First-principles data

[DFT-r2SCAN] Ag2CuF4 (Cmce), -0.5% biaxial strain in the (001) plane: magnetic moment per atom = 0.14 Bohr magnetons per atom
[DFT-HSE06] PbZnS2O8 (P-3): formation energy per atom = -1.56 eV per atom
[DFT-PBEsol] AlGeP (P3m1): calculated band gap = 0.62 eV
[DFT-r2SCAN] EuMg2Ge2 (I4/mmm): magnetic moment per atom = 1.44 Bohr magnetons per atom
[DFT-PBEsol] SrIr2SiGe (I4mm): lowest q = 0 optical phonon frequency ν_opt (minus sign if imaginary) = 125.7 cm^-1
[HSE06+D3(BJ)] eriochalcite (H4CuO2Cl2): calculated band gap = 3.36 eV
[OFR2] delta′-Ti2N (I4_1/amd), -1.2% uniaxial strain along [001]: volume = 12.4 Å³ per atom; vs experiment: unstrained Ti2N (I41/amd): volume = 12.58 Å³/atom (diffraction)
[DFT-PBEsol] GdVO4 (P4/nbm): maximum local spin moment = 6.885 μB
[DFT-r2SCAN] Mg2Ge2P3As (Pm), -3% uniaxial strain along [001]: a = 6.815 Å, b lattice parameter = 8.234 Å, c = 6.682 Å, ρ = 3.321 g/cc, mean nearest-neighbour (NN) spacing = 2.361 Å, min. Ge–1NN distance = 2.223 Å
[HSE12s] Ti4O5 (I4/m), +3% uniaxial strain along [001], other dimensions held: calculated band gap = 0.00 eV
[WC] Ca2NiAu3Ga4 (P-4m2) (remark: doubtful: it includes the strain energy of another functional's geometry): formation energy per atom = -0.52 eV per atom
[DFT-PBEsol] MgFeCl6 (R-3), spins alternating (0001) planes: ρ = 3.033 g/cc, mean nearest-neighbour (NN) spacing = 2.264 Å